Mg2Ge [P63/mmc] by DFT-r2SCAN => formation energy -0.14 eV per atom; vs lab value: Mg2Ge (Fm-3m): formation enthalpy -120 kJ/mol (most negative of the published measurements)
tau-Mo2Co21B6 by DFT-r2SCAN => formation energy -0.13 eV per atom